1. C12H12CoN8O2 (P21/c, monoclinic): r2SCAN+rVV10 nearest-neighbour O–H distance 0.98 Å, nearest-neighbour C–H distance 1.08 Å, shortest N–N distance 1.16 Å, nearest-neighbour C–N distance 1.34 Å, shortest C–C distance 1.38 Å, nearest-neighbour Co–N distance 2.09 Å
2. Na2MgHfSe4 (P2/m): r2SCAN shifted to the HSE06 gap refractive index at 589 nm for light polarized along b 2.39, index of refraction at 589 nm for light polarized 32° from the c-axis 2.55, refractive index n at 14° from [100] (λ = 589 nm) 2.82
3. Bi17W3O34 (P1): DFT-HSE06 calculated Eg (direct) 1.66 eV
4. B4 Ta2 Zr1 (Immm, orthorhombic): DFT-r2SCAN average Bader volume per Zr atom 11.2 Å3, average Bader volume per Ta atom 13.2 Å3, average Bader volume per B atom 9.5 Å3
5. Ba2In2Se5 (Pbca): r2SCAN+rVV10 conduction-band effective mass 0.30 m_e
6. MnGe (P213): DFT-r2SCAN incompressibility 78 GPa [measured: bulk modulus 106 GPa (cubic B20, powder, neutron diffraction under pressure)]
7. Au1 Sb1 (Fm-3m, cubic): DFT-r2SCAN average Bader charge of Au -0.57 e, average Bader charge of Sb 0.57 e
8. Ac1 Pu2 Rb3 Te6 (C2/m, monoclinic): r2SCAN+rVV10 shifted to the HSE06 gap calculated absorption threshold measured from the band-gap energy 0.46 eV, direct absorption edge (α = 10 μm⁻¹) 3.19 eV, 589 nm absorption coefficient due to k-conserving transitions 0.033 per μm, photovoltaic efficiency limit of a 0.5 μm film from direct optical transitions 13.6 %
9. Cr2 Ir5 Ru1 (Amm2, orthorhombic): DFT-r2SCAN average Bader charge of Cr 1.07 e, average Bader charge of Ru 0.06 e, average Bader charge of Ir -0.44 e
10. In3 Mg1 Ni1 (P21/m, monoclinic): DFT-r2SCAN EFG tensor eigenvalue Vzz for Mg 1.62 ×10²¹ V/m², electric field gradient asymmetry η at the magnesium nucleus 0.03, modulus of the magnesium nuclear quadrupole coupling e²Qq/h 7.80 MHz, highest Mg NQR frequency 2.34 MHz, EFG tensor eigenvalue Vzz for Ni -0.90 ×10²¹ V/m², electric field gradient asymmetry η at the nickel nucleus 0.44
11. F3 Ge1 Hg1 (P-1, triclinic): DFT-HSE06 calculated Eg (direct) 1.46 eV, calculated Eg^SOC 1.15 eV, calculated direct band gap with SOC 1.30 eV
12. Pb1 Pd5 Sb1 (P4/mmm, tetragonal): DFT-r2SCAN real relative permittivity (n² − k²) at 633 nm -13, optical dielectric constant (imaginary part, 633 nm) 23
13. MgO (Ibam): DFT-r2SCAN elastic shear modulus 66.4 GPa, modulus of elasticity 170 GPa, Poisson's ratio 0.28, volumetric mass density 2.96 g cm⁻³, bulk modulus of elasticity 125 GPa, universal elastic anisotropy (AU) 2.3 [measured: MgO (Fm-3m): Young's modulus 303.4 GPa (ceramic); MgO (cubic, Fm-3m): Poisson's ratio 0.18; MgO (periclase, Fm-3m): shear modulus 130.3 GPa (298 K, isotropic average); MgO (periclase, cubic, Fm-3m): density 3.6 g/cm³; MgO (phase not stated): bulk modulus 160 GPa (single crystal, adiabatic, Birch-Murnaghan fit, shock-wave Hugoniot)]
14. MnAu6Zn5 (P2/m): DFT-r2SCAN ΔEf -0.2 eV/atom
15. Pd2VTe6 (Pnnm): r2SCAN+rVV10 nearest-neighbour Pd–Te distance 2.68 Å, nearest-neighbour V–Te distance 2.70 Å
16. B5 La1 O9 (P21/c, monoclinic): r2SCAN shifted to the HSE06 gap refractive index along the a axis at 589 nm 1.67, refractive index at 589 nm for light polarized along b 1.67, refractive index n for 589 nm light polarised normal to (001) 1.69
17. Ba3YbRuIrO9 (P63mc): DFT-r2SCAN EFG tensor eigenvalue Vzz for Ru 2.14 ×10²¹ V/m², electric field gradient asymmetry η at the ruthenium nucleus 0.60, modulus of the ruthenium nuclear quadrupole coupling e²Qq/h 23.8 MHz, highest Ru NQR frequency 6.73 MHz
18. SC16 GaAs: DFT-r2SCAN centroid of the occupied As 4p PDOS (EF = 0) -3.33 eV
19. Y3Pd2Zn (P4/mmm): DFT-r2SCAN Y 4d projected DOS at the Fermi level (states/eV per Y atom) 0.73, Pd 4d projected DOS at the Fermi level (states/eV per Pd atom) 0.19, Zn 3d projected DOS at the Fermi level (states/eV per Zn atom) 0.014
20. Br2 F1 K1 Sn1 (P21/m, monoclinic): DFT-HSE06 calculated Eg (direct) 3.85 eV, calculated Eg^SOC 3.64 eV, calculated direct band gap with SOC 3.78 eV
21. La6MgSn2S14 (P3): DFT-r2SCAN electron density-of-states effective mass 4.8 m_e, effective DOS Nc (T = 300 K) 2.6e+20 cm⁻³, splitting between the lowest and second-lowest conduction bands 0.08 eV, hole effective mass mh* 0.85 m_e, mdh* 0.99 m_e, 300 K effective density of valence-band states NV 2.5e+19 cm⁻³
22. Cl8 H2 K1 Re1 (P-1, triclinic): r2SCAN+rVV10 shifted to the HSE06 gap calculated absorption threshold measured from the band-gap energy 0.01 eV, direct absorption edge (α = 10 μm⁻¹) 1.27 eV, 589 nm absorption coefficient due to k-conserving transitions 0.34 per μm, photovoltaic efficiency limit of a 0.5 μm film from direct optical transitions 19.7 %
23. Hf4RhGa3 (Pmm2): DFT-r2SCAN gallium 4p occupation number per atom 2.5, centroid of the occupied Ga 4p PDOS (EF = 0) -2.78 eV
24. As2 Ba1 In2 (P2/m, monoclinic): r2SCAN + SOC magnitude of the valence-band spin splitting 0.00 meV, VB spin-splitting coefficient α 0.00 eV Å, spin-splitting energy ΔE (CB) 0.00 meV, spin-splitting parameter α of the conduction band 0.00 eV Å
25. rutile VO2 (P42/mnm): r2SCAN+U vanadium 3d occupation number per atom 2.9, occupied V 3d band center relative to the valence band maximum -3.47 eV, oxygen 2p occupation number per atom 4.9, occupied O 2p band center relative to the valence band maximum -3.85 eV
26. C14H10CoN6O4 (Cc, monoclinic): r2SCAN+rVV10 volume per atom 11 A^3/atom
27. Mg2 Pu1 Sb2 (P-3m1, trigonal): r2SCAN+rVV10 net magnetization 0.50 T, spin polarization at EF 96 %
28. Au4 Ga3 Pd1 Sr2 (P-4m2, tetragonal): DFT-r2SCAN plasma frequency 5.11 eV, root-mean-square Fermi velocity 7.45 ×10⁵ m/s, interconnect figure of merit ρλ 14.4 ×10⁻¹⁶ Ω m², smallest intraband plasma frequency 4.10 eV, ħω_p (max) 5.54 eV, ρ0λ along the best axis 12.1 ×10⁻¹⁶ Ω m²
29. Mn1 Ti1 V1 (Imma, orthorhombic): DFT-r2SCAN plasma frequency 2.78 eV, root-mean-square Fermi velocity 3.21 ×10⁵ m/s, interconnect figure of merit ρλ 23.5 ×10⁻¹⁶ Ω m², smallest intraband plasma frequency 2.38 eV, ħω_p (max) 2.99 eV, ρ0λ along the best axis 20.3 ×10⁻¹⁶ Ω m²
30. Cd1 F9 K3 Mn2 (P-3m1, trigonal): r2SCAN+U m* of holes parallel to the (001) plane 16 m_e
31. Cl6 Ge2 K1 (C2/m, monoclinic): r2SCAN+rVV10 R(450 nm) 17 %, R(550 nm) 37 %, R(633 nm) 38 %, R(650 nm) 38 %
32. B4 Ru1 W1 (P-6m2, hexagonal): DFT-r2SCAN elastic shear modulus 223 GPa, modulus of elasticity 541 GPa, Poisson's ratio 0.21, volumetric mass density 9.89 g cm⁻³, bulk modulus of elasticity 309 GPa, universal elastic anisotropy (AU) 0.48